Simulation summary

| Compound | Space group | Case | Method | Remark | Result | measured |
|---|---|---|---|---|---|---|
| α-boron suboxide | - | - | MACE-MPA-0 (machine-learned potential) | - | cell volume per atom 7.2 Å³/atom | volume = 7.37 Å³/atom (diffraction) |
| ordered W0.5Mo0.5Se2 | P-3m1 | - | PBE+D3(BJ) | - | cell volume per atom 19.8 Å³/atom | - |
| Al4 Mg1 O8 Zn1 | F-43m | uniaxial [001] strain of -2% | MACE-MPA-0 (machine-learned potential) | - | total energy per atom referenced to zero strain 2.055 meV/atom; applied uniaxial stress (σ > 0 for tension) -3.305 GPa | - |
| Li2GeTeO6 | R3 | -1.5% biaxial strain in the (11-20) plane, other dimensions held | PBE | - | average nearest-neighbour interatomic distance 1.910 Å; shortest center-to-vertex distance in the Ge coordination polyhedron 1.873 Å; d_max from Ge to its first coordination shell 1.965 Å | - |
| Ba2 Hg1 O6 Te1 | Fm-3m | - | PBEsol | - | shear modulus (VRH average) 33.29 GPa; VRH Young's modulus 91.33 GPa; c11 150.3 GPa; c12 102.7 GPa; c44 41.68 GPa; longitudinal wave velocity of the polycrystalline aggregate 4.611 km/s | - |
| zinc tin arsenide | P3m1 | - | PBE+D3(BJ) | - | heat of formation -0.08 eV atom⁻¹ | ZnSnAs2 (I-42d): formation enthalpy = -58.6 kJ/mol, or -0.152 eV/atom |
| F6 Nb1 Zr1 | Fm-3m | - | PBE+U | - | average DOS within approximately ±0.2 eV of the Fermi level 1.074 states/eV per atom | - |
| MgZnGe2O6 | R3 | +2% biaxial strain in the (0001) plane | MACE-MPA-0 (machine-learned potential) | - | total energy per atom referenced to zero strain 10.11 meV/atom; average in-plane stress (tensile positive) 7.731 GPa | - |
| Cr1 O1 Pd1 Se1 | Cm | - | LAK | - | average DOS within approximately ±0.4 eV of the Fermi level 0.443 states/eV per atom; highest spin moment of any atom 2.755 μ_B | - |
| PZT 50/50 | P4/mmm | - | SevenNet-l3i5 (machine-learned potential) | without LO-TO splitting | top zone-centre optical mode 720 cm^-1 | - |
| ordered Na1.5Li1.5Sb | P3m1 | - | PET-MAD-S 1.6 (machine-learned potential) | - | cell volume per atom 24.5 Å³/atom | - |
| Hf1 S2 Se2 Sn1 | - | isolated sheet, uniaxially strained in-plane by +0.8%, normal to a shortest lattice vector | HSE06 | doubtful | IP 6.49 eV | - |
| gallium | Cmce | - | PBE+rVV10L | - | average DOS within approximately ±0.2 eV of the Fermi level 0.222 states/eV per atom | - |
| HgZnSSe | P3m1 | - | r²SCAN | - | cell volume per atom 24.4 Å³/atom | - |
| silica | Pna2_1 | uniaxial [001] strain of +3.6% | PET-OMAD-S (machine-learned potential) | - | cell volume per atom 15.7 Å³/atom | unstrained SiO2 (P3221): volume = 12.57 Å³/atom (diffraction) |
| yttrium niobate | P2_1 | +2.25% axial strain along [001] at fixed cross-section | r²SCAN | - | directional harmonic mean hole mass ⟨1/mh*⟩⁻¹ 1.863 m0 | - |
| Sc3MnBC3 | Cm | - | LDA | - | net magnetic moment μ 0.20 Bohr magnetons per atom | - |
| Cs3 Ga1 P2 | C2/c | - | PBE+D3(BJ) | - | average electron effective mass 0.33 m0 | - |
| ordered Ta0.5Nb0.5N | Pmm2 | - | SCAN | - | heat of formation -1.33 eV atom⁻¹ | - |
| IrNi3GeSi3 | Pm | +1.5% biaxial strain in the (001) plane | optB86b-vdW | - | calculated band-gap energy 0.00 eV | - |
| Al6 Co2 Pt1 | Immm | - | PBE | - | cell volume per atom 15.9 Å³/atom | - |
| ZrPtS4 | P2/m | -3% biaxial strain in the (100) plane, other dimensions held | PBE+rVV10L | doubtful | average electron effective mass 0.61 m0 | - |
| MnFeGa2F10 | C2/m | -1.5% biaxial strain in the (001) plane | PBE | - | d_max from Fe to its first coordination shell 1.922 Å; out-of-plane strain ε⊥ for the (001) orientation 1.592 % | - |
| germanium dioxide | I4/mmm | - | r²SCAN | - | cell volume per atom 21.3 Å³/atom | GeO2 (P42/mnm): volume = 9.22 Å³/atom (diffraction) |